Calculated properties

Within DD-RSH-CAM, TaS<sub>2</sub>I<sub>2</sub> (P-1) is found to have a theoretical DD-RSH-CAM band gap of 2.51 eV.
Experimentally, CdIn2S4 (thiospinel, Fd-3m) has a band gap of 2.3 eV (powder, UV-vis/NIR diffuse reflectance). CdIn<sub>2</sub>S<sub>4</sub> (I-4) was studied in DD-RSH-CAM, where its theoretical DD-RSH-CAM band gap equals 3.11 eV.